Task: estimate the LDA (VWN) result for PdYMg (Pnma).
Answer: density of states within about 0.4 eV of the Fermi level 0.647 states/eV per atom

Q: What does HISS give for NiCaSi2 (Cmmm)?
A: The volume is 16.5 Å³/atom.

Task: estimate the DFT (r2SCAN) result for rutile MgF2 ((110) biaxial strain, ε = +3%).
Answer: volume 11.4 Å³/atom
Measurements on unstrained MgF2 (P42/mnm) find a volume of 10.88 Å³/atom (diffraction).

Q: What does DFT (r2SCAN) give for Sr2GeS4 (P21/m)?
A: The computed band gap is 2.82 eV.

Q: What does DFT (r2SCAN) give for SnCu4Sb (P4mm)?
A: The energy of formation is 0.03 eV/atom.

Task: estimate the DFT-LDA result for PtIrCa2O6 (P-3m1) (at the lattice parameters of Ba2IrPtO6).
Answer: density of states within about 0.2 eV of the Fermi level 0.874 states/eV per atom and largest spin moment on one atom 0.000 μB

Q: What does vdW-DF2 give for COSe (R3m)?
A: The volume is 24.4 Å³/atom.

Q: What does PET-OMat-S (machine-learned potential) give for Nb4V2Mo3 (P-3m1) (remark: without LO-TO splitting)?
A: The top optical phonon is 245 cm-1.

Task: estimate the DFT (PBEsol) result for CrFrSe2 (R-3m).
Answer: energy of formation -0.69 eV/atom

Q: What does HSE06+D3 give for C15H10O2 (P-1)?
A: The volume is 9.5 Å³/atom.
As measured, it has a volume of 9.78 Å³/atom (296 K, diffraction).

Task: estimate the hybrid DFT (HSE06) result for K3Na2AuO2Te (P-4m2).
Answer: mean electron mass 1.00 m_e

Q: What does DFT (PBEsol) give for ordered In0.75Ga0.25As0.25Sb0.75 (R3m) (under biaxial strain of +1.6% in the (10-10) plane, other dimensions fixed)?
A: The energy relative to the unstrained cell is 5.137 meV/atom and the mean in-plane stress, positive in tension is 1.633 GPa.

Task: estimate the Stillinger-Weber (force field) result for Hg7Se5Te2 (R3m) (-1.5% biaxial strain in the (0001) plane).
Answer: volume 29.2 Å³/atom

Task: estimate the hybrid DFT (HSE06) result for ZnPt5Fe2 (I4/mmm) (remark: doubtful: it includes the strain energy of another functional's geometry).
Answer: energy of formation -0.48 eV/atom

Task: estimate the DFT (PBEsol) result for Cs2CoSeSF (Cm) (+2% uniaxial strain along [11-20]).
Answer: volume 22.5 Å³/atom

Task: estimate the DFT-LDA result for BeSe (P-3m1).
Answer: shear modulus (Hill average) 21.14 GPa, Young's modulus (Hill average) 53.22 GPa, elastic constant C11 144.5 GPa, elastic constant C12 38.93 GPa and elastic constant C13 5.15 GPa

Task: estimate the DFT (PBEsol) result for CaSc2CSn (P4/mmm).
Answer: reflectance at 589 nm 46.11 %, refractive index at 589 nm 3.665, extinction coefficient at 589 nm 2.333, refractive index at 193 nm 1.200 and extinction coefficient at 193 nm 1.631

Task: estimate the DFT (r2SCAN) result for FeCrW (Imma).
Answer: density of states within about 0.2 eV of the Fermi level 1.081 states/eV per atom

Q: What does DFT (r2SCAN) give for Ir2Nb (Fd-3m)?
A: The computed band gap is 0.00 eV.

Task: estimate the DFT (r2SCAN) result for LiKCsSb (P21/m).
Answer: volume 38.7 Å³/atom

Q: What does hybrid DFT (HSE06) give for Pb2CuBa (Cmcm) (at the lattice parameters of BaCuSn2)?
A: The density of states within about 0.2 eV of the Fermi level is 0.351 states/eV per atom.

Q: What does DFT (r2SCAN) give for Au3Cu3Pt2 (P2/m) (P2/m chemical order, 67% hetero-pairs)?
A: The lattice constant a is 4.693 Å, the lattice constant b is 2.788 Å, the lattice constant c is 9.279 Å, the density is 16.46 g/cm³, the mean distance to the nearest neighbour is 2.682 Å and the β of the conventional cell is 103.2 °.

Task: estimate the OFR2 result for ordered HfTa3Si0.5Ge1.5 (C2).
Answer: reflectance at 589 nm 51.29 %, refractive index at 589 nm 3.755, extinction coefficient at 589 nm 2.868, refractive index at 193 nm 2.684 and extinction coefficient at 193 nm 2.377

Task: estimate the DD-RSH-CAM result for C5H6N2O4 (P-1) ((010) biaxial strain, ε = +3%).
Answer: computed smallest direct gap 7.782 eV